Simulation summary

At the HSE06 level, BaZnOSe (Cmcm) shows a volume of 21 Å³/atom. According to r2SCAN, of the electrons alone, at long wavelengths, CuTaMoO₆ (#4) has a birefringence of 0.546 and a refractive index of 2.993. According to G0W0@r2SCAN, 1T-SiTe₂ (#164) has a lifetime of electrons at 2 eV by G0W0 of 3.3 fs, an inelastic mean free path of electrons at 2 eV by G0W0 of 1.8 nm, an inelastic mean free path of electrons at 5 eV by G0W0 of 1.5 nm, a lifetime of holes at 2 eV by G0W0 of 2.6 fs and an inelastic mean free path of holes at 2 eV by G0W0 of 1.9 nm. According to r²SCAN, the CdZn₂As₂(112) surface (#142) has a surface energy of 0.4 J/m2. According to Meep, on r2SCAN, Ta₃Pd₂Se (#129) has a wire-grid extinction ratio at 248 nm of 33.7 dB and a wire-grid transmittance at 248 nm of 46 %. According to Boltzmann equation in r2SCAN+U, CrB₄O₆N (#216) (temperature: 300, grain: 20) has a mean width of the phonons, as a share of their frequency, at 300 K by the Boltzmann equation in r2SCAN+U of 0.26 % and a share of the lattice thermal conductivity that is tunnelling between modes at 300 K by the Boltzmann equation in r2SCAN+U of 0.35 %. At the r²SCAN level, Cu5Si3 (P63/mcm) shows a formation energy of 0.2 eV/atom. At the r2SCAN+U level, spinel MgFe₂O₄ shows a computed least direct gap of 1.99 eV. According to r²SCAN, Hf₂Al₄C₅ (#166) has a volume of 12 Å³/atom. According to r²SCAN, the Ba₃TeO₆(111̄) surface (#14) has an ionization energy of 3.4 eV. At the HSE06 level, CdGaAsTe (#160) shows a computed band gap of 0.0 eV. According to an independent-particle absorption spectrum (r2SCAN, shifted to HSE06's gap), Ca₂Al₃O₆ (#217) (gap: HSE06, wavelength: 589, thickness: 500) has a computed height of the onset of absorption above the band gap of 0.21 eV, a refractive index at 589 nm of 2.92 and a birefringence at 589 nm of 0.000. At the the Boltzmann equation for a metal (r2SCAN, scaled by Ziman's formula, with PBEsol's spin-orbit correction) level, Ta₅Ru₃ (#166) (spin-orbit: if heavy) shows a phonon-limited resistivity at 77 K by Ziman's formula in r2SCAN, with any correction for spin-orbit coupling of 3.90 μΩ cm. According to r²SCAN, Mn2GaGe2N5 (C222) (temperature: 300) has a share of the heat-carrying phonons' scattering that is by four-phonon collisions at 300 K by the Boltzmann equation in r2SCAN of 5.4 % and a free path beyond which half of the heat is carried at 300 K by the Boltzmann equation in r2SCAN of 250.8 nm. According to PBEsol, LiNiRhSb (#129) has a density of 8.88 g/cm³ and a states at Fermi level of 0.56 per eV per atom. At the r2SCAN+rVV10 level, ordered Mg₀.₅Cd₁.₅GeTe₁.₅Se₁.₅ (#160) shows a density of 5.47 g/cm³, an energy above competing phases of 40 meV/atom and a cohesive energy of 3.02 eV/atom. According to r2SCAN+rVV10, Ba₃Si₄P₆ (#11) has a volume of 24 Å³/atom. Measurements on it find a volume of 23.99 Å³/atom (diffraction). According to r²SCAN, the Ag₂ZnIn₇(101) surface (#139) (remark: perhaps lowered by a distortion) has a surface energy of 0.5 J/m2. According to r²SCAN, BaSrScTaO6 (F-43m) has a net magnetic moment of 0.0 μB/atom. At the r2SCAN+D4 level, GeSeS (#59) shows a density of 4.22 g/cm³ and an energy above competing phases of 44 meV/atom. Measurements on GeSeS (β) find a density of 3.6 g/cm³ (after shock compression). At the r²SCAN level, PtZn₄ (#8) shows a spin polarisation of the current, negative for the minority spin of 0.00 %, a lowest plasma frequency of any direction of 4.44 eV, a highest plasma frequency of any direction of 5.35 eV, a resistivity times mean free path of 18.1 10⁻¹⁶ Ω m², a resistivity times mean free path, along the best axis of 15.2 10⁻¹⁶ Ω m² and a resistivity times mean free path, along the worst axis of 20.2 10⁻¹⁶ Ω m². At the r²SCAN level, Ga3Al3O8 (R3m) shows a volume of 11 Å³/atom. At the r2SCAN+rVV10 level, CsInBr₄ (#62) shows a volume of 39 Å³/atom. At the Boltzmann equation in PET-MAD, on a structure that the potential relaxed and DFT didn't level, MgWOF₅ (#123) (temperature: 300) shows a mean lattice thermal conductivity at 300 K by the Boltzmann equation in a learned potential of 6.44 W/(m K), a lattice thermal conductivity in its best direction at 300 K by the Boltzmann equation in a learned potential of 11.02 W/(m K), a lattice thermal conductivity in its worst direction at 300 K by the Boltzmann equation in a learned potential of 4.14 W/(m K), a ratio of the best direction's lattice thermal conductivity to the worst's at 300 K by the Boltzmann equation in a learned potential of 2.66, a mean lattice thermal conductivity with one isotope of each element at 300 K by the Boltzmann equation in a learned potential of 6.47 W/(m K) and a mean width of the phonons, as a share of their frequency, at 300 K by the Boltzmann equation in a learned potential of 4.92 %.